As measured, O (R-3m) has a = 3.307, c = 11.256 Å (β, rhombohedral, 28 K, hexagonal axes). According to r2SCAN+D3(BJ), beta-O in R-3m (remark: doubtful) has a lattice constant a of 5.227 Å, a lattice constant c of 4.132 Å and a mean distance to the nearest neighbour of 1.222 Å.

According to MACE-MPA-0 (machine-learned potential), HfSn3S7Se in R3m has an elastic constant C44 of 18.20 GPa, a Poisson's ratio (Hill average) of 0.246, a longitudinal speed of sound in a polycrystal of 3.721 km/s, a transverse speed of sound in a polycrystal of 2.159 km/s and an elastic Debye temperature of 245.7 K.

According to TPSS, intermetallic HfAuZn4 in P6/mmm (uniaxial [0001] strain of -1.6%) has a density of states within about 0.2 eV of the Fermi level of 0.351 states/eV per atom.

At the SCAN level, Ta2Nb2GeP7 in P1 (remark: doubtful: it includes the strain energy of another functional's geometry) shows a formation energy of -0.6 eV/atom.

At the r2SCAN level, intermetallic Cu2Al in I4/mmm shows an elastic constant C13 of 118.6 GPa, an elastic constant C33 of 213.1 GPa, an elastic constant C44 of 111.5 GPa and a Poisson's ratio (Hill average) of 0.349.

According to LDA, intermetallic Pt2NiGa in P4/mmm has a calculated band gap of 0.0 eV.

At the r2SCAN-L level, Zr2Cr2CN3 in Imm2 shows a calculated band gap of 0.0 eV.

According to r2SCAN, ordered ScAs0.75P0.25 in Pm-3m has a volume of 20 Å³/atom.

According to r2SCAN, Mg3Y3PtCuAl in P-6 has a formation energy of -0.5 eV/atom.

According to r2SCAN, the niobium hafnium oxide Nb3HfO8 in Pmmm (+2% [100] uniaxial strain, lateral dimensions fixed) has a mean distance to the nearest neighbour of 2.044 Å, a shortest distance from Hf to its first shell of neighbours of 2.067 Å and a longest distance from Hf to its first shell of neighbours of 2.082 Å.

According to PBEsol, the magnesium vanadium oxide MgVO3 in Cmcm (+2.4% equibiaxial strain in (100)) has a calculated band gap of 1.0 eV.

According to PBEsol, intermetallic MnRuIrGa in R3m has a magnetic moment of 0.0 μB/atom.

According to PBEsol, intermetallic Ag9InSn2 in P-6m2 (+3% equibiaxial strain in (0001), other strain components zero) has a calculated band gap of 0.0 eV.

At the rVV10 level, C2H5O3Re in P21/c (at 1.5 GPa) (remark: doubtful) shows an electron effective mass of 4.15 m_e.

According to SOGGA, intermetallic Mn3NbCd8 in P3m1 (at 10 GPa) has a magnetic moment of 0.7 μB/atom.

According to HSE06, Na2HCl in P4/mmm has an onset of strong absorption (10 per μm) of 5.306 eV, a reflectance at 589 nm of 5.546 %, a refractive index at 589 nm of 1.616, an extinction coefficient at 589 nm of 0.000, a refractive index at 193 nm of 1.907 and an extinction coefficient at 193 nm of 0.904.

According to r2SCAN+D3(BJ), beta-InSe in P63/mmc (-2% uniaxial strain along [0001]) has a volume of 29 Å³/atom.

According to rMS-RPBEl, intermetallic Yb2AgAuIn4 in Amm2 (uniaxial [010] strain of -3%) (remark: 4f levels left out) has a calculated band gap of 0.0 eV.

At the r2SCAN level, ordered Ga0.5Al2.5P2N in Cm shows a formation energy of -0.7 eV/atom.

At the PBEsol level, GaBN2 in P3m1 shows an electron effective mass of 0.38 m_e.

At the PBEsol level, intermetallic MnAu3Cu in C2/c shows a volume of 15 Å³/atom.

In the lab, SnTe (Fm-3m) shows a Poisson's ratio of 0.267 (isotropic average of measured elastic constants), a longitudinal speed of sound of 3250 m/s, or 3.25 km/s (ultrasonic pulse echo) and a transverse speed of sound of 1838 m/s. In the lab, SnTe (cubic, Fm-3m) shows a Debye temperature of 132 K. According to PET-MAD-S 1.6 (machine-learned potential), tin telluride in P63/mmc has an elastic constant C44 of 33.85 GPa, a Poisson's ratio (Hill average) of 0.283, a longitudinal speed of sound in a polycrystal of 3.193 km/s, a transverse speed of sound in a polycrystal of 1.756 km/s and an elastic Debye temperature of 181.6 K.

At the PET-OMat-S (machine-learned potential) level, the chromium hafnium tantalum carbide Cr3Hf2Ta3C8 in P2/m shows a shear modulus (Hill average) of 154.9 GPa, a Young's modulus (Hill average) of 384.4 GPa, a Poisson's ratio (Hill average) of 0.240, a longitudinal speed of sound in a polycrystal of 6.357 km/s, a transverse speed of sound in a polycrystal of 3.716 km/s and an elastic Debye temperature of 557.5 K.

According to LDA, VIr4Co3 in I4/mmm has a magnetic moment of 0.3 μB/atom.